DFT results

With vdW-DF3-opt1, we obtain for Al₄NP₂As (space group P4̄m2, #115) (in the Ga₄NP₂As lattice) a calculated smallest direct gap of 0.879 eV.

Calculations on wurtzite ZnTe (space group P63mc) (+3.38% shear strain between [0001] and [1-100]) with evGW0@r²SCAN yield a calculated smallest direct gap of 2.550 eV. In the lab, ZnTe (P63mc) shows a band gap of 2.3 eV (nanostructure, micro-photoluminescence of single nanowires at room temperature).

Calculations on NO₂ (space group Im3̄, #204) (under 4 GPa pressure) with DD-RSH-CAM yield a calculated smallest direct gap of 7.240 eV.

With evGW@r²SCAN, we obtain for Mg3ZnO4 (space group Cmmm) (+2% biaxial strain in the (001) plane, other dimensions held) a calculated smallest direct gap of 6.589 eV.

Calculations on C (space group Fd-3m) (+1.2% biaxial strain in the (110) plane) with HSE yield a calculated smallest direct gap of 6.658 eV. Experiment gives C (Fd-3m) a smallest direct gap of 7.06 eV (extrapolated to 0 K, by spectroscopic ellipsometry, on type IIa diamond, or 7.14 eV by another analysis of the spectra).

With HISS+SOC, we obtain for Cu2GaAlTe4 (space group I-42m) (on the lattice of Cu2InAlTe4) a calculated smallest direct gap of 1.004 eV. When Cu2GaAlTe4 (alloy, I-42d) is measured, the band gap is 1.65 eV (film, optical absorption).

Calculations on Cd₃BeTe₄ (space group P3m1, #156) with r²SCAN yield a calculated smallest direct gap of 1.473 eV.

Calculations on InAsO₄ (space group I4̄, #82) (in the InPO₄ lattice) with GGA-PBEsol yield a calculated smallest direct gap of 3.155 eV.